Simulation summary

G0W0 with the Bethe-Salpeter equation (from r²SCAN) predicts that SiO2 (Cm) has a calculated E_g^opt (G0W0+BSE) of 7.75 eV, an energy of the lowest-lying direct excitonic state at the G₀W₀+BSE level of 7.75 eV and a calculated excitonic binding energy entering the optical bandgap of 2.06 eV. In the lab, SiO2 (phase not stated) shows a band gap of 9.0 eV (indirect).

G0W0 with the Bethe-Salpeter equation (from r²SCAN) predicts that HfSnO4 (Cmmm, No. 65) has a calculated E_g^opt (G0W0+BSE) of 4.38 eV, an energy of the lowest-lying direct excitonic state at the G₀W₀+BSE level of 4.38 eV and a calculated excitonic binding energy entering the optical bandgap of 0.27 eV.

G0W0 with the Bethe-Salpeter equation (from r²SCAN) gives Ti3Sn2O10 (Cmm2, No. 35) a calculated E_g^opt (G0W0+BSE) of 3.24 eV, an energy of the lowest-lying direct excitonic state at the G₀W₀+BSE level of 3.24 eV and a calculated excitonic binding energy entering the optical bandgap of 0.35 eV.

G0W0 with the Bethe-Salpeter equation (from r²SCAN) gives beta-ZnMoO4 a calculated E_g^opt (G0W0+BSE) of 3.46 eV, an energy of the lowest-lying direct excitonic state at the G₀W₀+BSE level of 3.49 eV and a calculated excitonic binding energy entering the optical bandgap of 0.42 eV. Experiment gives it a band gap of 3.22 eV (wolframite).

G0W0 with the Wannier-Mott model (from r²SCAN) gives Mg3TeSe2 (Cc, No. 9) (remark: with the binding by the Wannier-Mott model) a calculated E_g^opt (G0W0+BSE) of 4.03 eV and an energy of the lowest-lying direct excitonic state at the G₀W₀+BSE level of 4.04 eV.

G0W0 with the Bethe-Salpeter equation (from r²SCAN) gives AgSbSO2F6 (P21/c) a calculated E_g^opt (G0W0+BSE) of 3.49 eV, an energy of the lowest-lying direct excitonic state at the G₀W₀+BSE level of 3.57 eV and a calculated excitonic binding energy entering the optical bandgap of 2.68 eV.

G0W0 with the Wannier-Mott model (from r²SCAN) predicts that argutite (GeO2) (remark: with the binding by the Wannier-Mott model) has a calculated E_g^opt (G0W0+BSE) of 4.12 eV and an energy of the lowest-lying direct excitonic state at the G₀W₀+BSE level of 4.12 eV. In the lab, GeO2 (P42/mnm) shows a band gap of 4.68 eV (rutile, 10 K, optical absorption).

G0W0 with the Wannier-Mott model (from r²SCAN) gives Ba3AsP2 (P-62m, No. 189) (remark: with the binding by the Wannier-Mott model) a calculated E_g^opt (G0W0+BSE) of 1.45 eV and an energy of the lowest-lying direct excitonic state at the G₀W₀+BSE level of 1.50 eV.

G0W0 with the Wannier-Mott model (from r²SCAN) gives BaInAlTe4 (P4/nbm, No. 125) (remark: estimated for the indirect exciton, with the direct one at 2.26 eV, and with the binding by the Wannier-Mott model) a calculated E_g^opt (G0W0+BSE) of 2.11 eV.

G0W0 with the Bethe-Salpeter equation (from r²SCAN) gives MoAs2O7 (P21/c) (remark: estimated for the indirect exciton, with the direct one at 3.66 eV) a calculated E_g^opt (G0W0+BSE) of 3.27 eV.

G0W0 with the Wannier-Mott model (from r²SCAN) predicts that Cd3BeTe4 (P-43m, No. 215) (remark: with the binding by the Wannier-Mott model) has a calculated E_g^opt (G0W0+BSE) of 2.36 eV and an energy of the lowest-lying direct excitonic state at the G₀W₀+BSE level of 2.36 eV.

G0W0 with the Wannier-Mott model (from r²SCAN) predicts that Cd4SeS3 (P-43m) (remark: with the binding by the Wannier-Mott model) has a calculated E_g^opt (G0W0+BSE) of 2.09 eV and an energy of the lowest-lying direct excitonic state at the G₀W₀+BSE level of 2.09 eV.

G0W0 with the Bethe-Salpeter equation (from r²SCAN) predicts that CsZnScS3 (Cmcm, No. 63) (remark: estimated for the indirect exciton, with the direct one at 3.50 eV) has a calculated E_g^opt (G0W0+BSE) of 3.44 eV.

G0W0 with the Bethe-Salpeter equation (from r²SCAN) gives MgZnTi2O6 (R3, No. 146) a calculated E_g^opt (G0W0+BSE) of 4.69 eV, an energy of the lowest-lying direct excitonic state at the G₀W₀+BSE level of 4.74 eV and a calculated excitonic binding energy entering the optical bandgap of 0.73 eV.

G0W0 with the Wannier-Mott model (from r²SCAN) gives Tl2SeS (Fmmm) (remark: estimated for the indirect exciton, with the direct one at 1.53 eV, and with the binding by the Wannier-Mott model) a calculated E_g^opt (G0W0+BSE) of 0.91 eV.

G0W0 with the Bethe-Salpeter equation (from r²SCAN) predicts that CdMoTeO6 (P-421m, No. 113) has a calculated E_g^opt (G0W0+BSE) of 4.23 eV, an energy of the lowest-lying direct excitonic state at the G₀W₀+BSE level of 4.30 eV and a calculated excitonic binding energy entering the optical bandgap of 0.82 eV. Experiment gives it a band gap of 3.59 eV (tetragonal).

G0W0 with the Bethe-Salpeter equation (from r²SCAN) gives pyrochlore Y2Ti2O7 a calculated E_g^opt (G0W0+BSE) of 4.40 eV, an energy of the lowest-lying direct excitonic state at the G₀W₀+BSE level of 4.43 eV and a calculated excitonic binding energy entering the optical bandgap of 0.41 eV.

G0W0 with the Bethe-Salpeter equation (from r²SCAN) predicts that Ca2ScSbO6 (P21/c, No. 14) (remark: estimated for the indirect exciton, with the direct one at 6.08 eV) has a calculated E_g^opt (G0W0+BSE) of 5.88 eV.

G0W0 with the Bethe-Salpeter equation (from r²SCAN) gives Sc4Ti3O12 (P-1) a calculated E_g^opt (G0W0+BSE) of 4.06 eV, an energy of the lowest-lying direct excitonic state at the G₀W₀+BSE level of 4.10 eV and a calculated excitonic binding energy entering the optical bandgap of 0.70 eV.

G0W0 with the Bethe-Salpeter equation (from r²SCAN) gives spinel MgIn2S4 a calculated E_g^opt (G0W0+BSE) of 2.96 eV, an energy of the lowest-lying direct excitonic state at the G₀W₀+BSE level of 2.96 eV and a calculated excitonic binding energy entering the optical bandgap of 0.16 eV.

G0W0 with the Bethe-Salpeter equation (from r²SCAN) predicts that BaSrZr2O6 (P4/mmm, No. 123) (remark: estimated for the indirect exciton, with the direct one at 5.37 eV) has a calculated E_g^opt (G0W0+BSE) of 5.02 eV.

G0W0 with the Bethe-Salpeter equation (from r²SCAN) predicts that Rb2Sn3O7 (Pnma, No. 62) has a calculated E_g^opt (G0W0+BSE) of 3.60 eV, an energy of the lowest-lying direct excitonic state at the G₀W₀+BSE level of 3.60 eV and a calculated excitonic binding energy entering the optical bandgap of 0.45 eV.

G0W0 with the Bethe-Salpeter equation (from r²SCAN) predicts that Sc2Te5O13 (P-1, No. 2) (remark: estimated for the indirect exciton, with the direct one at 4.27 eV) has a calculated E_g^opt (G0W0+BSE) of 4.06 eV.